First-principles data

r²SCAN+U predicts that Ba₂NiSeO₆ [R3̄m, No. 166] has a net magnetic moment μ of 0.0 μB/atom. r²SCAN predicts that SrHF [F-43m] has a formation energy of -2.4 eV/atom. r²SCAN+rVV10 predicts that SnWSe5 [P1] has an atomic volume of 25 Å³ per atom. r²SCAN+rVV10 gives SmSF [Cmme, No. 67] (remark: 4f levels left out) a calculated VBM–CBM gap of 2.2 eV. When SmSF (P4/nmm) is measured, the band gap is 2.53 eV (optical absorption edge). r²SCAN gives KTlHfTiTe4 [P2/m] a modulus of rigidity (G) of 20 GPa and a modulus of elasticity of 51 GPa. r²SCAN+rVV10 gives Sc(AsF₆)F₂ [P2₁2₁2₁, No. 19] a net magnetic moment μ of 0.0 μB/atom. r²SCAN gives Cr₂CN [C2/m, No. 12] a ΔE vs. competing phases of 143 meV atom⁻¹ and a density of states at the Fermi energy of 0.65 per eV per atom. r²SCAN gives CuMn2AlTe4 [I-42m] an atomic volume of 29 Å³ per atom.